DFT results

Q: What does DFT (r2SCAN) give for tetragonal Co₅CuP (space group P4/mmm, #123)?
A: The magnetic moment per atom is 1.07 μB per atom.

Task: estimate the DFT (r2SCAN) result for Cu4Sn2SeSTe4 (space group Cm).
Answer: volume 26.2 Å³/atom

Task: estimate the GAM result for monoclinic AlGa₂Hf₆N₃ (space group C2/m, #12) (remark: doubtful: it includes the strain energy of another functional's geometry).
Answer: ΔHf -0.70 eV atom⁻¹

Task: estimate the DFT (PBEsol) result for orthorhombic Cr₃O₃S₂Sr₂ (space group Pbam, #55).
Answer: density of electronic states g(E) within roughly 0.4 eV on either side of the Fermi level 0.348 states/eV per atom, spin polarization near the Fermi level 19.02 % and largest atomic spin magnetic moment 3.481 Bohr magnetons

Task: estimate the WC result for CaAg6Ge2 (space group P4/mmm).
Answer: density of electronic states g(E) within roughly 0.2 eV on either side of the Fermi level 0.251 states/eV per atom

Q: What does DFT (PBEsol) give for trigonal F₆LiPbRb (space group P312, #149) (same cell size and shape as RbLiGeF₆)?
A: The electron band mass is 0.99 m_e.

Q: What does DFT (r2SCAN) give for Y4Sb3S (space group Pmm2) (+0.5% biaxial strain in the (100) plane)?
A: The volume is 28.8 Å³/atom.

Q: What does hybrid DFT (HSE06) give for 3R-CuLaO₂ ((101̄0)-plane biaxial strain: +1.6%)?
A: The calculated minimum direct band gap is 4.005 eV, the total energy per atom referenced to zero strain is 5.535 meV per atom and the direction-averaged in-plane stress σip (positive for tension) is 3.020 GPa.

Task: estimate the r2SCAN+rVV10 result for ST12 Ge ((001)-plane biaxial strain: -0.5%).
Answer: calculated minimum direct band gap 0.792 eV

Task: estimate the SevenNet-0 (machine-learned potential) result for trigonal F₆LiTiTl (space group P312, #149) ((0001)-plane biaxial strain: +3%).
Answer: volume 17.4 Å³/atom

Task: estimate the r2SCAN+D3(BJ) result for trigonal HfSSe₅Sn₂ (space group P3m1, #156).
Answer: calculated minimum direct band gap 1.270 eV

Q: What does MACE-MPA-0 (machine-learned potential) give for monoclinic IrS₄Tl₄ (space group C2/m, #12)?
A: The volume is 25.4 Å³/atom.

Task: estimate the DFT (PBEsol) result for monoclinic CuLiPRb (space group P2₁/m, #11).
Answer: electron band mass 0.28 m_e

Q: What does hybrid DFT (HSE06) give for PbCdSe2 (space group P63mc) (-1.5% uniaxial strain along [11-20])?
A: The calculated minimum direct band gap is 1.735 eV.

Task: estimate the hybrid DFT (HSE06) result for rhombohedral PdPt₃Se₈ (space group R3̄, #148).
Answer: density of electronic states g(E) within roughly 0.4 eV on either side of the Fermi level 0.431 states/eV per atom

Q: What does MACE-MPA-0 (machine-learned potential) give for tetragonal CdNiSc₂ (space group P4/mmm, #123)?
A: The elastic constant C44 is 46.30 GPa, the VRH Poisson's ratio is 0.289, the aggregate compressional wave velocity VP is 4.710 km/s, the aggregate shear-wave velocity VS is 2.567 km/s and the θD from the mean sound velocity is 319.2 K.

Task: estimate the SevenNet-0 (machine-learned potential) result for rhombohedral Ni₉ScY₂ (space group R3̄m, #166).
Answer: lowest optical phonon frequency at Γ (imaginary shown as negative) 87.22 cm⁻¹

Task: estimate the DFT (PBEsol) result for monoclinic AgCuFe₂Pt₆ (space group Cm, #8).
Answer: magnetic moment per atom 0.77 μB per atom

Q: What does HSE06+D3(BJ) give for triclinic C₁₈H₁₈Cl₂N₂O₂ (space group P1̄, #2) ((010)-plane biaxial strain: -3%)?
A: The electron band mass is 3.30 m_e.

Task: estimate the DFT (r2SCAN) result for rhombohedral MgO₃Sn (space group R32, #155) (remark: doubtful: it includes the strain energy of another functional's geometry).
Answer: ΔHf -2.34 eV atom⁻¹

Task: estimate the MACE-MPA-0 (machine-learned potential) result for monoclinic As₄CaGa₂Sr₂ (space group C2/m, #12) ((001)-plane biaxial strain: -1.2%).
Answer: volume 25.3 Å³/atom

Q: What does PBEsol+U give for Sr2UCdO6 (space group Fm-3m)?
A: The lowest optical phonon frequency at Γ (imaginary shown as negative) is -207.6 cm⁻¹.

Q: What does PET-MAD-S 1.6 (machine-learned potential) give for AuAg8 (space group I4/mmm)?
A: The ΔHf is -0.02 eV atom⁻¹.

Q: What does DFT (PBEsol) give for tetragonal BeMgP₄Pb₂ (space group I4̄, #82)?
A: The incompressibility is 61 GPa.

Q: What does BLYP give for B2 VRu (space group Pm-3m)?
A: The volume is 14.1 Å³/atom.
When it is measured, the volume is 13.50 Å³/atom (diffraction).

Task: estimate the r2SCAN+D3(BJ) result for orthorhombic HSScSe (space group Cmc2₁, #36) ((010)-plane biaxial strain: +2%).
Answer: median photon energy of the optical transitions 5.178 eV, total energy per atom referenced to zero strain 5.682 meV per atom and direction-averaged in-plane stress σip (positive for tension) 2.109 GPa

Task: estimate the SCAN result for orthorhombic Au₂Ni (space group Cmmm, #65) (ordered Cmmm structure).
Answer: E − E(I4/mmm ordering) 40.30 meV per atom

Task: estimate the MS2 result for orthorhombic GaO₄Sb (space group Pnc2, #30) (remark: doubtful).
Answer: orientationally averaged effective hole mass (harmonic average) 1.669 m_e

Q: What does N12 give for monoclinic C₂Cr₃N₂Ti₅ (space group C2, #5) (remark: doubtful: it includes the strain energy of another functional's geometry)?
A: The ΔHf is -0.64 eV atom⁻¹.

Task: estimate the DD-RSH-CAM result for tetragonal HfS₃Sr (space group I4/mcm, #140).
Answer: calculated band gap Eg 2.05 eV

Task: estimate the MACE-MPA-0 (machine-learned potential) result for simple cubic Sb.
Answer: aggregate compressional wave velocity VP 3.418 km/s, aggregate shear-wave velocity VS 1.895 km/s and θD from the mean sound velocity 202.3 K
In the lab, Sb (R-3m) shows a transverse speed of sound of 1800 m/s (295 K) and a Debye temperature of 207 K (0 K, calorimetric, low-temperature limit). In the lab, Sb (α-As type, R-3m) shows a longitudinal speed of sound of 3140 m/s.

Q: What does DFT (r2SCAN) give for tetragonal HfSi₄TiZr₄ (space group P4/m, #83) ((001)-plane biaxial strain: +1%)?
A: The out-of-plane strain ε⊥ for the (001) orientation is -0.835 %.